First-principles data

When Cl substituting for Se (next to 1 Bi and 2 Sb) in a sheet of BiSbSe2Te (1 in 8) is calculated with RPBE+D3 (remark: doubtful), the work function is 4.43 eV. When a neutral O vacancy (site 2 of 4) in CdZnW2O8 [P2] (24-atom cell) is calculated with PBEsol, the mean outward displacement of first-shell atoms from the defect site is -0.195 angstrom and the maximum displacement of a host atom from its unrelaxed position is 0.769 angstrom. We ran HSE06@PBE on PbSO3 [P21/m] and found that its calculated energy band gap is 4.43 eV. We ran optB88-vdW on SrLa [P-6m2] and found that its average DOS within approximately ±0.2 eV of the Fermi level is 1.647 states/eV per atom and its average v<sub>F</sub> is 2.338 10⁵ m/s. When the CaSb<sub>2</sub>(010) surface [P2<sub>1</sub>/m] (slab thickness = 6.4 Å) is calculated with PBE, the average DOS within approximately ±0.2 eV of the Fermi level is 0.868 states/eV per atom. When the (10-10) surface of NiMoP2 [P63/mmc] (11.6 Å film) is calculated with PET-OMat-S (machine-learned potential), the surface energy per unit area is 1.45 J/m^2. We ran r2SCAN+rVV10 on In<sub>Mg</sub> in ordered Mg<sub>0.5</sub>Zn<sub>0.5</sub>Cl<sub>2</sub> [C2/m] (at +1.6% equibiaxial strain parallel to the (100) plane ({0001} in the hexagonal setting), 1 of every 6 replaced) and found that its total spin moment m<sub>s</sub> of the cell is 1 μB and its largest local magnetic moment (spin contribution) is 0.334 μB. We ran revTPSS on the CsCNS(100) surface [Pnma] (slab thickness = 4.0 Å) and found that its E<sub>vac</sub> − E<sub>VBM</sub> is 5.88 eV. We ran SevenNet-l3i5 (machine-learned potential) on ordered Ge<sub>0.5</sub>Si<sub>0.5</sub>O<sub>2</sub> [C222<sub>1</sub>] and found that its volume is 15.4 Å³ per atom. When neutral Cu<sub>Hf</sub> in Cu<sub>2</sub>ZnHfS<sub>4</sub> [I-4] (32 atoms/cell) is calculated with LDA, the calculated largest energy gap near the Fermi level is 1.093 eV and the calculated energy gap between occupied and unoccupied states is 0.000 eV. We ran PBEsol on neutral V<sub>Al</sub> in wurtzite AlN [P6<sub>3</sub>mc] (36-atom supercell at +1% (0001) epitaxial strain) and found that its total spin moment m<sub>s</sub> of the cell is 3 μB and its largest local magnetic moment (spin contribution) is 0.430 μB. When the hcp Gd(0001) surface [P6<sub>3</sub>/mmc] (slab thickness = 5.8 Å) is calculated with WC, the magnetization M is 7.66 Bohr magnetons per atom. When the (11-20) face of KLuF4 [R-3m] (film thickness 7.8 Å) is calculated with PBEsol, the E<sub>vac</sub> − E<sub>CBM</sub> is 1.32 eV. When Ga3AlN4 [Pm] is calculated with PBEsol, the a-axis length is 5.144 angstrom, the b-axis length is 3.166 angstrom, the cell length c is 5.480 angstrom, the theoretical density is 5.436 g/cm3, the average nearest-neighbour interatomic distance is 1.919 angstrom and the β angle of the conventional unit cell is 90.04 deg. When the alpha-Hf(10-10) surface (slab thickness = 5.5 Å) is calculated with rev-vdW-DF2, the average DOS within approximately ±0.2 eV of the Fermi level is 1.509 states/eV per atom. We ran SCAN on As<sub>Si</sub> (site 2 of 2) in TaTi<sub>3</sub>Si<sub>4</sub> [Pmmm] (x_As = 12.5%) and found that its average DOS within approximately ±0.4 eV of the Fermi level is 0.505 states/eV per atom. When Bi<sub>Si</sub> (site 1 of 2) in ordered Ge<sub>0.5</sub>Si<sub>2.5</sub>N<sub>4</sub> [I-4] (1 of 10 replaced) is calculated with mBJ, the total spin moment m<sub>s</sub> of the cell is 1 μB and the largest local magnetic moment (spin contribution) is 0.180 μB. When the ordered ZnS<sub>0.5</sub>Se<sub>0.5</sub>(11-20) surface [P3m1] (slab thickness = 9.9 Å) is calculated with PBE, the E<sub>vac</sub> − E<sub>CBM</sub> is 3.81 eV. When Ga<sub>Si</sub> in LaNi<sub>2</sub>SnSi [I4mm] (1 of 5 replaced) is calculated with PET-OMAD-S (machine-learned potential), the energy of substitution is 0.46 eV. When the Ag<sub>2</sub>CuIn(11-20) surface [P3m1] (slab thickness = 8.9 Å) is calculated with r2SCAN (remark: doubtful: it includes the strain energy of another functional's geometry), the surface energy per unit area is 0.59 J/m^2. We ran HSE06@PBE on neutral V<sub>Hg</sub> in ordered Mg<sub>0.75</sub>Hg<sub>0.25</sub>S<sub>0.75</sub>Se<sub>0.25</sub> [Pm] (32 atoms/cell) and found that its calculated largest energy gap near the Fermi level is 2.334 eV and its calculated energy gap between occupied and unoccupied states is 2.334 eV. We ran PBE on HgIn [R-3m] and found that its volume is 27.0 Å³ per atom. Measurements on HgIn (R-3m) find a volume of 24.25 Å³/atom (diffraction). We ran rVV10 on Zn substituting for Al (site 4 of 4) in Al4P3Sb [R3m] (1 in 16) (remark: doubtful: it includes the strain energy of another functional's geometry) and found that its energy of substitution is 0.54 eV. When the ordered In<sub>0.5</sub>Ga<sub>0.5</sub>As<sub>0.75</sub>Sb<sub>0.25</sub>(010) surface [Cm] (slab thickness = 4.2 Å) is calculated with PBEsol, the average nearest-neighbour interatomic distance is 2.494 angstrom, the extent of the slab's atomic coordinates along the surface normal is 3.307 angstrom and the minimum nearest-neighbour distance is 2.413 angstrom. We ran r2SCAN on TiW [Cmmm] and found that its volume is 16.1 Å³ per atom. We ran rSCAN on trigonal Te [P3121] and found that its calculated energy band gap is 0.33 eV. In experiments on Te (P3121), the band gap is 0.33 eV. When the InBi(100) surface [P4/nmm] (slab thickness = 12.2 Å) is calculated with PBE (remark: doubtful), the average DOS within approximately ±0.2 eV of the Fermi level is 0.500 states/eV per atom. When Te<sub>S</sub> in a sheet of TiSSe (1 of 12 replaced) is calculated with PBEsol, the a-axis length is 3.426 angstrom, the thickness d from the bottommost to the topmost atom is 3.438 angstrom, the average of the 3 shortest interatomic distances from the doping site is 2.745 angstrom and the relative variation of the area per atom is 0.754 %. We ran PBE on TiTaSi<sub>4</sub> [Amm2] and found that its a-axis length is 3.592 angstrom, its b-axis length is 3.558 angstrom, its cell length c is 13.78 angstrom, its theoretical density is 6.434 g/cm3, its average nearest-neighbour interatomic distance is 2.520 angstrom and its minimum nearest-neighbour distance is 2.420 angstrom. When BaSrCuWO6 [I-4] is calculated with SevenNet-0 (machine-learned potential), the bulk elastic modulus is 112 GPa. When the CoTi(110) surface [Pm-3m] (slab thickness = 12.5 Å) is calculated with PBEsol (remark: doubtful), the near-E<sub>F</sub> spin polarization is 14.70 % and the largest local magnetic moment (spin contribution) is 0.528 μB. When Ta<sub>2</sub>S<sub>5</sub> [C2/m] is calculated with PET-OMat-S (machine-learned potential) (remark: doubtful: it includes the strain energy of another functional's geometry), the heat of formation is -0.80 eV/atom.